Calculated properties

1. Sb2STeSe in P2/m: r2SCAN+D4 V/N 28.3 Å3/atom
2. B2Al3N3P2 in R3m: r2SCAN+SOC V/N 11.4 Å3/atom
3. alpha-zinc pyrovanadate, under uniaxial strain of -1.5% in the [001] direction: SevenNet-0+D3(BJ) (machine-learned potential) V/N 13.4 Å3/atom; vs experiment: unstrained Zn2V2O7 (C2/m): volume = 12.71 Å³/atom (diffraction)
4. hexagonal Ta2Pb4O9 in P6_3/m: PBEsol V/N 16.0 Å3/atom
5. tetragonal GaZnTi2 in I4/mmm: LAK V/N 16.0 Å3/atom
6. Ru2Cu2Zn3Cd in Fmmm, -1% biaxial strain in the (001) plane: r2SCAN V/N 13.6 Å3/atom
7. orthorhombic ordered Na0.8K0.2I in Immm: r2SCAN V/N 36.0 Å3/atom
8. orthorhombic Li4Cs2PSb in Pmm2: HISS+SOC V/N 28.2 Å3/atom
9. PbCd2Se3 in P3m1: PET-OMAD-S (machine-learned potential) V/N 31.2 Å3/atom
10. tetragonal In2ScYN4 in P4/mmm, +1.2% (001) biaxial strain: rSCAN V/N 13.1 Å3/atom
11. trigonal IrBaSiO6 in P312, under uniaxial strain of -2% in the [11-20] direction: PBEsol (remark: doubtful) V/N 13.6 Å3/atom
12. orthorhombic NiPtMo2 in Pmmm: r2SCAN V/N 14.2 Å3/atom
13. cubic InRh in P2_13: PBEsol V/N 16.8 Å3/atom; vs experiment: InRh (Pm-3m): volume = 16.32 Å³/atom (diffraction)
14. monoclinic SnCu5 in C2/m: r2SCAN V/N 13.1 Å3/atom
15. tetragonal scandium tantalate (ScTaO4) in I4_1/a: MACE-MPA-0 (machine-learned potential) V/N 11.2 Å3/atom
16. trigonal PtNaO6I in P312: MACE-MPA-0 (machine-learned potential) V/N 13.9 Å3/atom
17. tetragonal Al5In in P4/mmm: BEEF-vdW V/N 18.2 Å3/atom
18. orthorhombic Zr2S in Cmcm: PET-MAD-S 1.6 (machine-learned potential) V/N 20.5 Å3/atom
19. tetragonal In2SbBi in I-42d: LDA V/N 34.8 Å3/atom
20. cubic Ni4CdSc in F-43m: mBEEF V/N 13.1 Å3/atom
21. tetragonal Ga3MgSr in I-4m2: r2SCAN V/N 22.0 Å3/atom
22. trigonal Al4In2P3Sb3 in P3m1: PBEsol V/N 26.2 Å3/atom
23. orthorhombic Nb6TiZr2 in Fmmm: PBEsol V/N 18.4 Å3/atom
24. tetragonal AlAu2MgCa in I-4m2: BEEF-vdW V/N 22.2 Å3/atom
25. MnP-type nickel monosilicide in Pnma, under uniaxial strain of +2% in the [100] direction: HSE06 V/N 11.8 Å3/atom; vs experiment: unstrained NiSi (Pnma): volume = 12.15 Å³/atom (diffraction)
26. orthorhombic Ge3S2Se in Cmcm: PBEsol V/N 19.9 Å3/atom
27. B1 lead selenide, at a pressure of 2 GPa: r2SCAN V/N 28.4 Å3/atom; vs experiment: PbSe (Fm-3m) at ambient pressure: volume = 28.45 Å³/atom (120 K, diffraction)
28. Ti3MoSi2 in Fmm2: LDA V/N 14.4 Å3/atom
29. solid hydrogen peroxide (HO), +1.6% (110) biaxial strain: HSE06+D3 V/N 7.9 Å3/atom; vs experiment: unstrained HO (P41212): volume = 8.24 Å³/atom (diffraction)
30. antiperovskite AlLu3C: r2SCAN V/N 21.0 Å3/atom
31. Gd3ScO in Pm-3m, at 6 GPa: HSE06 (remark: not the ground state) V/N 22.5 Å3/atom
32. Ag2AlBTeSe3 in P1: r2SCAN V/N 23.1 Å3/atom